Calculated properties

Ta6Nb2Hg3C4 [P-3m1] by r2SCAN -> theoretical band gap 0.00 eV
orthorhombic LuYNi [#62] by r2SCAN -> E_f -0.28 eV per atom
monoclinic dicalcium phosphate [#5] by r2SCAN -> volume per atom 10.9 Å^3/atom; vs expt.: CaHPO4 (P1): volume = 11.05 Å³/atom (diffraction)
cubic Ni2Sc2O7 [#227], ion: Cu, by: interstitial, directions: 1 by r2SCAN (on a learned potential's structures, which DFT didn't relax again where its forces were small, with any size correction from that potential's own relaxations) -> activation energy for interstitial copper hopping 2.20 eV
TaOI2 [C2/m] by r2SCAN+rVV10 -> density 6.97 g/cm³, signed distance to the hull of all other phases (positive above) -15 meV per atom, energy of cohesion 5.00 eV per atom
monoclinic thulium tantalate [#13] by r2SCAN (remark: 4f moments left out) -> magnetization M 0.00 μB/atom
monoclinic RaNiSi(001) slab [#12], spin polarisation off by r2SCAN -> E_surf 0.51 J m-2
Au3P2 [R-3m], (11-20) surface by r2SCAN -> work function Φ 5.25 eV
AlN: AlN with 5 N added, in charge state +2, structure dee68a by PBEsol -> energy relative to the initial configuration -0.64 eV
tetragonal ordered IrGa0.25Al0.75 [#139] by r2SCAN -> volume per atom 13.5 Å^3/atom
Au in Cu at 410 °C and −0.9 GPa by PBEsol (remark: positive pressure is hydrostatic tension) -> solute relaxation volume 6.63 Å^3, hopping attempt frequency 2.92 THz
MoSi2-type Ti2Pd(110) slab [#139] by r2SCAN+rVV10 -> work function Φ 4.18 eV
SnSe doped to 10^18.9 cm⁻³ with sodium and grown at 400 °C with the anion chemical potential a fraction 1 of the way from the anion-poor to the anion-rich limit by HSE (33% exact exchange) -> acceptor level above the valence band maximum 0.00300 eV
orthorhombic Al2TeO6 [#70] by r2SCAN+rVV10 -> volume per atom 10.6 Å^3/atom
trigonal ZnGa2ZrN4 [#156] by HSE06 -> theoretical Eg (direct) 3.29 eV, density 6.18 g/cm³, signed distance to the hull of all other phases (positive above) 16 meV per atom
thallium magnesium fluoride fluoroperovskite by r2SCAN -> magnetization M 0.00 μB/atom